DFT results

CHGNet 0.3.0 (machine-learned potential) run on Ta2Li in P21/m, at 10 GPa (remark: doubtful: it relaxed to a cell whose proportions differ from the given one's by over 8%) finished: lowest optical phonon at the zone centre (negative if imaginary) = 59.95 cm⁻¹
PET-OMAD-S (machine-learned potential) run on SrAgRhH6 in F-43m finished: lowest optical phonon at the zone centre (negative if imaginary) = -116.2 cm⁻¹
DFT-LDA run on wurtzite CdS, +2% uniaxial strain along [0001], other dimensions held finished: energy relative to the unstrained cell = 3.075 meV/atom, uniaxial stress, positive in tension = 2.006 GPa
DFT-LDA run on KNa2BiBr6 in R3, +0.8% biaxial strain in the (0001) plane finished: volume = 31.0 Å³ per atom
OFR2 run on IrCu4Al3 in P3m1 finished: density of states within about 0.2 eV of the Fermi level = 0.347 states/eV per atom
optB88-vdW run on Pd2PtAl3 in P4/mmm finished: density of states within about 0.2 eV of the Fermi level = 0.325 states/eV per atom
DFT (PBEsol) run on Ti2MoAl in P4/mmm finished: elastic constant C13 = 99.52 GPa, elastic constant C33 = 214.1 GPa, elastic constant C44 = 54.93 GPa, Poisson's ratio (Hill average) = 0.309, longitudinal speed of sound in a polycrystal = 6.320 km/s, transverse speed of sound in a polycrystal = 3.320 km/s
DFT (PBEsol) run on Cu2MgSiTe4 in I-42m finished: elastic constant C13 = 44.72 GPa, elastic constant C33 = 69.05 GPa, elastic constant C44 = 28.18 GPa, Poisson's ratio (Hill average) = 0.329, longitudinal speed of sound in a polycrystal = 3.948 km/s, transverse speed of sound in a polycrystal = 1.995 km/s
rSCAN run on HgLaScCd in F-43m finished: computed band gap = 0.00 eV
r2SCAN+rVV10 run on SnGe in C2/m, at 8 GPa finished: volume = 25.4 Å³ per atom
BEEF-vdW run on BaPtSb2 in P2/m finished: volume = 30.7 Å³ per atom
HSE06 hybrid DFT run on BaRu2C2 in I4/mmm, on the lattice of BaFe2C2 finished: density of states within about 0.2 eV of the Fermi level = 0.458 states/eV per atom
r2SCAN meta-GGA run on Fr4K2I5Br in C2/m finished: density = 4.292 g/cm³, mean distance to the nearest neighbour = 3.701 Å, lattice constant a = 28.12 Å, lattice constant b = 5.322 Å, lattice constant c = 9.221 Å, β of the conventional cell = 109.1 °
HSE06 hybrid DFT run on MgAu5Al in P4/mmm (remark: doubtful: it includes the strain energy of another functional's geometry) finished: formation energy = -0.36 eV per atom
evGW0@r2SCAN run on CdHg2ZnTe4 in Pmm2 finished: computed smallest direct gap = 0.713 eV
r2SCAN meta-GGA run on α-MgSO4, at 7.5 GPa finished: volume = 10.0 Å³ per atom; vs expt.: MgSO4 (Cmcm) at ambient pressure: volume = 10.96 Å³/atom (4 K, diffraction)
optB88-vdW run on Ru4CuAl5 in P4/mmm finished: density of states within about 0.2 eV of the Fermi level = 0.571 states/eV per atom
r2SCAN meta-GGA run on ZnSiPSb in Cc, +1.5% biaxial strain in the (001) plane finished: longest distance from Si to its first shell of neighbours = 2.587 Å, strain normal to the (001) plane = -1.440 %
OFR2 run on AuGeAs in R3m, on the lattice of AuSiAs finished: computed smallest direct gap = 1.378 eV
DFT (PBEsol) run on BaAg4As2 in R-3m finished: bulk modulus = 70 GPa
HSE06 hybrid DFT run on V2Ru3Zn in P4/mmm, -0.8% uniaxial strain along [001] (remark: doubtful: the k-mesh, or the interpolation on it, may be too coarse) finished: density of states within about 0.2 eV of the Fermi level = 0.362 states/eV per atom
DFT (PBEsol) run on MoGaO3 in P21/m (remark: not the ground state) finished: formation energy = -1.49 eV per atom
DFT (PBEsol) run on Sr5TeS3Se in Cm finished: mean electronic relative permittivity = 5.310, long-wavelength refractive index (mean over directions) = 2.304
PBEsol+SOC run on CuAlF6 in R-3 finished: largest spin moment on one atom = 1.107 μB, largest orbital moment on one atom, in size = 0.103 μB
MACE-MPA-0 (machine-learned potential) run on MnFeB2 in Amm2, +1.5% biaxial strain in the (001) plane (remark: without LO-TO splitting) finished: highest zone-center phonon = 690 cm⁻¹
HSE12s run on Zr2TaCN in C2 finished: computed band gap = 0.00 eV
MACE-MPA-0 (machine-learned potential) run on MgScSi2 in P4/mmm finished: lowest optical phonon at the zone centre (negative if imaginary) = 89.90 cm⁻¹
DFT (PBEsol) run on Rb3TeO3F3 in R3 finished: volume = 19.0 Å³ per atom
SCAN run on MgZnTe2 in I-42d (remark: doubtful: it includes the strain energy of another functional's geometry) finished: formation energy = -0.72 eV per atom
r2SCAN meta-GGA run on HfTi5Mo2Ga4 in C2/m, +2.4% biaxial strain in the (001) plane, other dimensions held finished: lowest optical phonon at the zone centre (negative if imaginary) = 81.14 cm⁻¹
SCAN+rVV10 run on wurtzite BeTe in P63mc, +2.4% biaxial strain in the (0001) plane finished: volume = 23.2 Å³ per atom
optB88-vdW run on MgNi2O3 in C2/m finished: magnetic moment = 0.00 μB per atom